Calculated properties

Crystal & Space group & Case & Method & Remark & Calculated bandgap energy [eV] & experiment \\
\hline
chalcopyrite silver aluminum selenide & - & - & HLE16 & - & 2.49 & band gap = 2.5 eV \\
AlGaNP & P3m1 & +4.5% uniaxial strain along [0001] & HSE03 & - & 0.00 & - \\
Al2In4P3Sb3 & P3m1 & -1.6% uniaxial strain along [11-20] & sX-LDA & - & 0.00 & - \\
Sc2CuSn & F-43m & - & r2SCAN & - & 0.00 & - \\
Ag2CaSe4Si & I222 & - & LDA & doubtful: it relaxed to a cell whose proportions differ from the given one's by over 8% & 0.00 & - \\
CTaV & Cm & - & LDA & - & 0.00 & - \\
MoCu2Al & P2/m & - & r2SCAN & - & 0.00 & - \\
CsCdHgGaSe4 & C2 & - & HSE06 & - & 2.11 & - \\